First-principles data

Compound & Symmetry & System & Theory & Volume [Å³/atom] & lab value \\
\hline
C$_{10}$H$_{6}$F$_{2}$N$_{4}$ & P-1, No. 2 & - & HSE06+D3 & 10.4 & volume = 10.78 Å³/atom (293 K, diffraction) \\
TaNiSi$_{3}$ & Cmmm, No. 65 & - & r2SCAN+rVV10 & 14.0 & - \\
BaLaAl2O6 & P4/mmm & - & r²SCAN & 11.4 & - \\
C$_{6}$H$_{2}$Cl$_{2}$N$_{2}$O & P2$_{1}$2$_{1}$2$_{1}$, No. 19 & - & rVV10 & 13.0 & - \\
K$_{2}$CdSiTe$_{4}$ & Fmm2, No. 42 & under biaxial strain of +2.25% in the (010) plane & PET-OMAD-S (machine-learned potential) & 32.6 & - \\
Hf$_{2}$S & P6$_{3}$/mmc, No. 194 & - & SOGGA & 18.6 & - \\
MoMnFeGa & F-43m, No. 216 & - & GGA-PBEsol & 12.2 & - \\
SrMgO$_{4}$ & C2, No. 5 & under biaxial strain of +0.5% in the (100) plane & HSE & 12.4 & - \\
Nb$_{2}$MoO$_{8}$ & Cmm2, No. 35 & under biaxial strain of +1% in the (001) plane & HSE & 14.0 & - \\
LaFeSi$_{3}$ & I4mm, No. 107 & - & GGA-PBEsol & 16.7 & - \\
Ti$_{3}$Pd$_{5}$ & P4/mmm, No. 123 & - & GGA-PBEsol & 15.1 & - \\
NbNi3Si2 & C2/m & - & PET-OMat-S (machine-learned potential) & 12.7 & - \\
ordered In$_{0.6}$Al$_{0.2}$Ga$_{0.2}$P$_{0.4}$As$_{0.6}$ & Pm, No. 6 & - & GGA-PBEsol & 24.9 & - \\
Ni$_{2}$Cu$_{3}$ & Immm, No. 71 & under biaxial strain of -1% in the (100) plane & MEAM (force field) & 11.3 & - \\
LaYIr2Zn & Pmmn & at 3 GPa & PET-OMat-S (machine-learned potential) & 20.7 & - \\
LiAlSnPbO$_{6}$ & R3, No. 146 & - & LDA & 10.8 & - \\
TiRh$_{4}$Zn$_{2}$Ge & P4/mmm, No. 123 & - & HSE & 13.5 & - \\
BaFePtP$_{2}$ & F222, No. 22 & - & r²SCAN & 20.2 & - \\
Ni$_{8}$Si & I4/mmm, No. 139 & - & r²SCAN & 10.5 & - \\
Hf$_{11}$Ru & Immm, No. 71 & - & r²SCAN & 21.3 & - \\
Fe2In3 & P-3m1 & -1% biaxial strain in the (0001) plane & GGA-PBEsol & 17.9 & - \\
YFeGe$_{2}$ & Cmcm, No. 63 & - & MACE-MPA-0 (machine-learned potential) & 18.5 & - \\
CuMnO$_{2}$ & P-1, No. 2 & - & GGA-PBEsol & 11.2 & CuMnO2 (C2/m): volume = 11.38 Å³/atom (diffraction) \\
Au$_{5}$Co & Cmmm, No. 65 & ferromagnetic order & r²SCAN & 16.8 & - \\